{"compound": "Hg6Si2O7", "space_group": "C2/m", "method": "HSE06 hybrid DFT", "computed E_gap [eV]": 2.36}
{"compound": "LiTiSiAs", "space_group": "P4/nmm", "method": "isotropic Eliashberg theory in PBEsol", "superconducting transition temperature from isotropic Eliashberg theory [K]": 0.0}
{"compound": "VO2(OH)", "space_group": "Cc", "method": "r²SCAN+D4, at 0 K, by one route", "Psp [μC/cm²]": 116.2}
{"compound": "SnIF", "space_group": "Pnma", "method": "HSE06 hybrid DFT", "computed minimum direct energy gap [eV]": 3.06}
{"compound": "AgTe2", "space_group": "P-3m1", "method": "r²SCAN+rVV10, for the best-conducting or the mean polarisation", "lowest plasmon energy for the electric field along the most conductive direction or averaged over directions [eV]": 7.00}
{"compound": "ZrTiSe2S4", "space_group": "Pm", "method": "HSE06 hybrid DFT", "computed E_gap [eV]": 0.87}
{"compound": "Ti2CdC MAX phase", "method": "r²SCAN, for the best-conducting or the mean polarisation", "remark": "above a zero of ε1 at 1.41 eV that is too damped to count", "lowest plasmon energy for the electric field along the most conductive direction or averaged over directions [eV]": 12.45}
{"compound": "tantalum carbide", "space_group": "P63/mmc", "method": "DFT (PBEsol)", "smallest principal value of the phonon-limited resistivity tensor at 300 K [μΩ-cm]": 17.36, "ρ_max/ρ_min over crystal directions": 1.32, "electron-phonon resistivity at 77 K in the Ziman approximation [μΩ-cm]": 2.03, "phonon-limited TCR at 300 K [% per K]": 0.44, "Drude transport lifetime τtr at T = 300 K [fs]": 17.5, "ħω_p (PBEsol) [eV]": 3.85, "observed": "TaC (Fm-3m): plasma energy = 7.9 eV (fit to optical phase data)"}
{"compound": "TlSmO2", "space_group": "R-3m", "method": "r2SCAN meta-GGA", "formation energy from the elements [eV per atom]": -2.47}
{"compound": "Nd2SbTe3", "space_group": "P4mm", "method": "r²SCAN+rVV10", "range of the plasma energy ħω_p over all directions (highest minus lowest) [eV]": 4.32}
{"compound": "CaSnS2", "space_group": "Pm", "method": "HSE06 hybrid DFT", "computed E_gap [eV]": 0.00}
{"compound": "NiAs-type manganese selenide", "space_group": "P63/mmc", "method": "r2SCAN meta-GGA", "computed E_gap [eV]": 1.14, "observed": "MnSe (NaCl type, Fm-3m): band gap = 2.5 eV"}